Simulation summary

NiTi₃S₆ (space group R3̄) was studied in DFT-r2SCAN, where its average volume per atom equals 16.9 Å³/atom. As measured, NiTi3S6 (R-3) has a volume of 16.95 Å³/atom (diffraction).
Within DFT-PBEsol, Bi₄Sc₅S (space group I4/mmm) is found to have an average volume per atom of 24.5 Å³/atom.
Within DFT-PBEsol, cubic Hf₃N₄ (space group I4̄3d) (under biaxial strain of +3% in the (110) plane) is found to have an average volume per atom of 11.0 Å³/atom. In experiments on unstrained Hf3N4 (I-43d), the volume is 10.75 Å³/atom (diffraction).
Within DFT-PBEsol, SnFe₇ (space group I4/mmm) is found to have an average volume per atom of 12.0 Å³/atom.
Al2B2P3As (space group P3m1) was studied in rSCAN, where its average volume per atom equals 16.4 Å³/atom.
W₂AlTlO₈ (space group P3̄m1) was studied in DFT-r2SCAN, where its average volume per atom equals 16.6 Å³/atom.
In₃NiMn₂ (space group P4/mmm) (under biaxial strain of +2% in the (110) plane) was studied in DFT-PBEsol, where its average volume per atom equals 16.4 Å³/atom.
Within HSE06+D3(BJ), C₄H₄N₈O₂ (space group P2₁/c) (at a pressure of 6 GPa) is found to have an average volume per atom of 8.3 Å³/atom. Experimentally, C4H4N8O2 (P21/c) at ambient pressure has a volume of 10.03 Å³/atom (153 K, diffraction).
Within GFN1-xTB (tight binding), Cu (space group Fm-3m) is found to have an average volume per atom of 14.0 Å³/atom. Experiment gives it a volume of 11.81 Å³/atom (diffraction).
Mg2CdH6 (space group Fm-3m) was studied in DFT (LDA), where its average volume per atom equals 8.7 Å³/atom.
AlMo₂Nb₃ (space group P4/mmm) was studied in DFT-HSE06, where its average volume per atom equals 16.6 Å³/atom.
Pd₅Lu₂B₄ (space group Fmmm) was studied in r2SCAN+SOC, where its average volume per atom equals 13.4 Å³/atom.